Formula  Symmetry  Method  Result  experiment
face-centered cubic Pb  -  r2SCAN  cell length a 4.986 angstrom; calculated density 11.10 g/cm^3; nearest-neighbor distance averaged over all atoms 3.526 angstrom; average distance between Pb and its 12 nearest neighbours 3.526 angstrom  a = 4.95 Å (fcc (A1), 293 K, 99.99% purity, X-ray diffraction), density = 11.3 g/cm³ (cubic close-packed)
wurtzite ZnO  P6_3mc  PBE0@PBE  calculated direct gap Eg,dir 3.286 eV  band gap = 3.35 eV (300 K)
B2 YIr  Pm-3m  PET-OMAD-S (machine-learned potential)  formation enthalpy -0.8 eV per atom  formation enthalpy = -132 kJ/mol (powder, direct synthesis calorimetry at 1473 K)
GeSiO4  I-4  PBEsol  mean atomic volume 15 Å³/atom  -